Q: What does CAM-B3LYP give for Ag₂BiF₈Sb (I4/mmm, no. 139)?
A: The volume is 15.1 Å³/atom.

Q: What does HSE06 give for LiGaS2 (I-42d)?
A: The volume is 20.0 Å³/atom.
Measurements on LiGaS2 (Pna21) find a volume of 19.90 Å³/atom (diffraction).

Task: estimate the LDA+U result for Cu₂LaLuO₆ (R32, no. 155).
Answer: volume 10.5 Å³/atom

Q: What does HSE06 give for Cl₅NiRb₂ (I4mm, no. 107)?
A: The volume is 30.9 Å³/atom.